Calculated properties

Crystal	Symmetry	Case	Functional	Remark	Result	expt.
HfZrCS	P63mc, #186	Cl-on-S substitution, 1 in 8	hybrid DFT (HSE06)	-	DOS within ~0.4 eV of E_F 0.213 states/eV per atom	-
Zr4IrPt	P4/mcc, #124	-	DFT (PBEsol)	-	bulk modulus K 151 GPa	-
TaWAu	P4/nmm, #129	(100) face, 4.9 Å film	hybrid DFT (HSE06)	doubtful: it includes the strain energy of another functional's geometry	γ_surf 2.73 J m⁻²	-
La8Si5As	I-4	neutral Xe interstitial, 28-atom cell, from the pure elements	PET-OMAD-S (machine-learned potential)	-	defect formation enthalpy ΔH_f 2.47 eV	-
Sc4O	Pm-3m, #221	-	DFT (r2SCAN)	-	DOS within ~0.4 eV of E_F 1.383 states/eV per atom	-
NiCuAl	Cmcm, #63	(010) face, 11.7 Å film	HSEsol	doubtful	DOS within ~0.2 eV of E_F 0.367 states/eV per atom	-
Co2CrS4	P-42m, #111	-	r2SCAN+rVV10	doubtful	DOS within ~0.4 eV of E_F 0.722 states/eV per atom; spin polarization P close to the Fermi level -29.13 %; ω_max(Γ) of the simulation cell 494.6 1/cm; maximum atom-resolved spin moment 1.815 Bohr magnetons	-
Rh2CoSe6	-	(100) thin film, about 9 Å thick (on the ordered crystal's own axes), with Te for the outermost Se	HSEsol+SOC	-	calculated energy gap 0.00 eV	-
Sc5RhAu4	P4/mmm, #123	(110) face, 7.0 Å film	HSE12s	-	DOS within ~0.2 eV of E_F 0.606 states/eV per atom	-
Ti2MnPt2CuAl2	P-4m2, #115	neutral Cu vacancy, 32-atom cell, from the pure elements	r2SCAN+SOC	-	defect formation enthalpy ΔH_f -0.08 eV	-
Na2PtS2	Immm, #71	(010) face, 16.5 Å film	rev-vdW-DF2	doubtful: it includes the strain energy of another functional's geometry	γ_surf 0.58 J m⁻²	-
Ta6WMo5	C2/m, #12	Hf-on-Mo substitution (site 3 of 3), 1 in 10	DFT (PBEsol)	-	DOS within ~0.4 eV of E_F 0.799 states/eV per atom	-
LaY4P5	Immm	(100) surface, 8.0 Å film	optB88-vdW	doubtful: it includes the strain energy of another functional's geometry	γ_surf 1.60 J m⁻²	-
Rh3Ni2CuAl6	C2/m	Ru substituting for Rh (site 1 of 2), 1 in 9	DFT (r2SCAN)	-	DOS within ~0.4 eV of E_F 0.422 states/eV per atom	-
SmVO3	Pnma	-	DFT (PBEsol)	-	cell volume per atom 11.0 A^3/atom	SmVO3 (Pm-3m): volume = 11.77 Å³/atom (diffraction)
Mo3Pt5	Cmmm, #65	-	rev-vdW-DF2	-	DOS within ~0.4 eV of E_F 1.055 states/eV per atom	-
Cd4HgSe5	I-4m2	(100) surface, 4.3 Å film	HSEsol	-	IP 6.21 eV	-
InGa3AsBiSb2	Fmm2, #42	-	DFT (r2SCAN)	-	mean Bi–neighbor distance (4 nearest neighbors) 2.747 Å	-
WRh3	P63/mmc, #194	vanadium-on-W substitution, 1 in 6	hybrid DFT (HSE06)	-	ΔE_sub -0.62 eV	-
TaCuAl2	P4/mmm, #123	neutral Cu-on-Al antisite defect, 32-atom cell, from the pure elements	PET-OMAD-S (machine-learned potential)	-	defect formation enthalpy ΔH_f 0.50 eV	-
AmCl3	P63/m, #176	-	GAM	-	magnetic moment per atom 1.50 μB per atom	-
Fr2NaFeCl6	Fm-3m	Mg substituting for Fe, 1 in 4	MS1	-	M_tot per cell 14 Bohr magnetons; maximum atom-resolved spin moment 3.939 Bohr magnetons	-
Nb2CrFe3	R-3m, #166	neutral Cr vacancy, 24-atom cell	PBEsol+SOC	-	DOS within ~0.4 eV of E_F 1.323 states/eV per atom; M_tot per cell 8.082 Bohr magnetons; maximum atom-resolved spin moment 1.125 Bohr magnetons; largest orbital moment magnitude on any atom 0.057 Bohr magnetons	-
BaYAgSe3	Cmcm, #63	(110) face, 12.1 Å film	DFT (PBEsol)	-	IP 4.75 eV	-